Computed values

compound, space group, system, method, compression modulus [GPa], experimental value
BaIn2SiGe, I4mm, -, SevenNet-0 (machine-learned potential), 39, -
cubic NbRh3, #221, -, r2SCAN, 274, -
trigonal Cu2AlGaO4, #164, -, SevenNet-0+D3(BJ) (machine-learned potential), 173, -
rock salt CdSe, -, -, PBE+D3(BJ), 69, "bulk modulus = 74 GPa (6-coordinate, high-pressure phase)"
VCoB2, I-4m2, -, SevenNet-l3i5 (machine-learned potential), 255, -
tetragonal ThAs2, #129, -, PBEsol, 101, -
trigonal CaCd2P2, #164, -, r2SCAN, 61, -
tetragonal In3PSb2, #119, -, SevenNet-0 (machine-learned potential), 40, -
trigonal PbBrI, #156, -, rev-vdW-DF2, 15, -
tetragonal Mg5S2Se2Te, #119, -, PET-OMat-S (machine-learned potential), 45, -
wurtzite SiGe, -, -, GFN1-xTB (tight binding), 76, -
InAlTe3, P63/mmc, -, SevenNet-0 (machine-learned potential), 41, -
orthorhombic Mg2SnTe3, #71, -, PBEsol, 49, -
GaP, F-43m, on the lattice of GaAs, optB88-vdW, 37, unstrained GaP (F-43m): bulk modulus = 88 GPa (293 K)
cubic AgAu3, #221, on the lattice of CuAu3, EAM (force field), 216, -
SnWS2Se2, P3m1, -, rVV10, 42, -
hexagonal WMoRu6, #187, -, PET-OMAD-S (machine-learned potential), 304, -
hexagonal NbW2C3, #187, P3m1 order with 33% unlike pairs, PET-OMat-S (machine-learned potential), 257, -
Ga3AsSb2, I-4m2, -, r²SCAN+D3(BJ)-ATM, 60, -
rhombohedral Pb2HfTiO6, #160, -, PBEsol, 140, -
Al2AsSb, P-4m2, on the lattice of Ga2AsSb, PBE+D3(BJ), 60, -
tetragonal NiFe2, #139, -, MEAM (force field), 174, "NiFe2 (alloy, Fm-3m): bulk modulus = 101.6 GPa (298 K, adiabatic)"
orthorhombic BaSr2Sb2, #36, -, PET-OMat-S (machine-learned potential), 24, -
InBi, P4/nmm, -, PBEsol, 41, -
fcc Ag, -, -, PBEsol, 119, bulk modulus = 103 GPa (isotropic)
rhombohedral SrMgSe2, #166, -, PET-MAD-S 1.6 (machine-learned potential), 55, -
ZrSn3S8, R-3m, -, PBE, 36, -
cubic AlN, #225, -, PW91, 253, "bulk modulus = 221 GPa (rock-salt, high-pressure phase, zero-pressure value, energy-dispersive XRD)"
AlW7, Cmmm, -, GFN1-xTB (tight binding), 223, -
YSc2InN4, P1, -, PET-OMat-S (machine-learned potential), 168, -
rhombohedral CdZnSe2, #160, -, PET-OMat-S (machine-learned potential), 48, -
trigonal GaAlSb2, #156, -, r2SCAN, 54, -